Calculations on Cu2SnGeO4 [Cm, No. 8] with LDA (remark: doubtful: it relaxed to a cell whose proportions differ from the given one's by over 8%) yield a density of states N(E) averaged over approximately EF ± 0.2 eV of 0.386 states/eV per atom.

With PBEsol, we obtain for Ge2N2O [Cmc21, No. 36] (+1% biaxial strain in the (001) plane) a unit-cell edge length a of 9.439 Å, a lattice parameter b of 5.843 Å, a cell length c of 5.118 Å, a density of 4.454 g/cc, a mean nearest-neighbor separation of 1.794 Å and a distance from oxygen to the closest atom in its first coordination shell of 1.771 Å. In the lab, Ge2N2O (Cmc21) shows a = 9.312, b = 5.755, c = 5.105 Å (diffraction, on the paper's own axes).

With rSCAN, we obtain for an ultrathin sheet of AgF2 a work function of 7.3 eV.

Calculations on Pb2ZrTiO6 [P4mm, No. 99] with r2SCAN yield a hole eff. mass (directional harmonic avg.) of 0.577 mₑ.

Calculations on Sr2ZrSnO6 [I4/m, No. 87] with PBEsol yield a density of 5.934 g/cc, a mean nearest-neighbor separation of 2.167 Å, a unit-cell edge length a of 5.713 Å, a cell length c of 8.251 Å and a minimum pair distance r_min around Sn sites of 2.057 Å.

With PBEsol, we obtain for Ti3AlO6 [R3, No. 146] a density of states N(E) averaged over approximately EF ± 0.2 eV of 0.588 states/eV per atom.

With optB88-vdW, we obtain for BiSbSe2Te [R3m, No. 160] a wavenumber of the lowest-lying optical phonon at the Brillouin zone centre (negative if imaginary) of 43.21 cm-1.

Calculations on W3ZrSe8 [Pmm2, No. 25] with PBE+D3(BJ) yield a density of states N(E) averaged over approximately EF ± 0.4 eV of 0.317 states/eV per atom.

Calculations on HfVSe4 [R-3m] with SCAN (remark: doubtful) yield a density of states N(E) averaged over approximately EF ± 0.2 eV of 0.158 states/eV per atom and a spin polarization near the Fermi level of 1.75 %.

With CHGNet 0.3.0 (machine-learned potential), we obtain for an ultrathin sheet of NbMoTe4 (+2% biaxial strain in its plane) a total energy per atom referenced to zero strain of 5.800 meV per atom and a mean in-plane stress (σxx + σyy)/2 (negative in compression) of 0.987 N/m.

With r2SCAN, we obtain for L10 FePd [P4/mmm] (at 10 GPa) a density of states N(E) averaged over approximately EF ± 0.2 eV of 0.572 states/eV per atom, an average vF of 5.322 10⁵ m/s, a spin polarization near the Fermi level of -55.76 % and a maximum spin magnetic moment on a single atom of 3.167 μB. Experiment gives FePd (P4/mmm) at ambient pressure an ordered moment of 3.01 μB (for Fe, extrapolated from room temperature to 0 K, by neutron diffraction).

Calculations on elpasolite Na2LiAlH6 (+2% uniaxial strain along [110]) with PBE yield an electron band mass of 0.54 mₑ.